Q: What does PBEsol give for TiMnCoSn (space group No. 216) (+3% biaxial strain in the (001) plane)?
A: The average volume per atom is 14.0 A^3/atom.

Q: What does HSE06 give for strontium peroxide (space group No. 15)?
A: The calculated VBM–CBM gap is 5.12 eV.

Q: What does RPA@r²SCAN give for AsSeCl (space group No. 160) (remark: doubtful: it includes the strain energy of another functional's geometry)?
A: The E_f is -0.37 eV atom⁻¹.

Q: What does PET-MAD-S 1.6 (machine-learned potential) give for NaMg2AlS4 (space group No. 121)?
A: The B0 is 52 GPa.

Task: estimate the rev-vdW-DF2 result for HfSnS4 (space group No. 12) (remark: doubtful).
Answer: electronic DOS in a window of about ±0.2 eV centered on the Fermi energy 0.124 states/eV per atom

Task: estimate the PBEsol result for lithium metal (space group No. 229) (+1.2% uniaxial strain along [001]).
Answer: electronic DOS in a window of about ±0.2 eV centered on the Fermi energy 0.481 states/eV per atom, average electron speed at the Fermi level 8.361 10⁵ m/s, direction-averaged Drude plasma frequency 6.722 eV, free-carrier plasma energy in the ab plane 6.728 eV, c-axis unscreened plasma energy 6.711 eV and direction-averaged ρλ 9.402 10⁻¹⁶ Ω m²
Experiment gives unstrained Li (Im-3m) a plasma energy of 6.4 eV (Drude fit to optical data) and a plasma energy of 6.4 eV (by fitting optical data).

Q: What does PBEsol give for LiIBr2 (space group No. 194) (+2% uniaxial strain along [1-100], other dimensions held) (remark: without LO-TO splitting)?
A: The highest optical phonon frequency at Γ is 251 1/cm.

Q: What does SevenNet-l3i5 (machine-learned potential) give for K4Na2AsBi (space group No. 187)?
A: The average volume per atom is 37.0 A^3/atom.

Q: What does HSE06+D3(BJ) give for PdNb2S4Se2 (space group C2/m) (-1% uniaxial strain along [010])?
A: The electronic DOS in a window of about ±0.2 eV centered on the Fermi energy is 0.127 states/eV per atom, the E_strain is 0.947 meV/atom and the uniaxial stress (tension positive) is -1.720 GPa.

Q: What does rVV10 give for HfPt4Se9Te (space group No. 156) (+0.8% biaxial strain in the (0001) plane) (remark: without LO-TO splitting)?
A: The highest optical phonon frequency at Γ is 211 1/cm.

Q: What does PBEsol give for In3Ga3As2P4 (space group No. 25)?
A: The B0 is 70 GPa.

Task: estimate the r²SCAN result for Ag2Ga2SeSTe2 (space group C2) (-0.5% biaxial strain in the (001) plane).
Answer: E_strain 0.306 meV/atom and average in-plane stress (σxx + σyy)/2 (tensile > 0) -0.365 GPa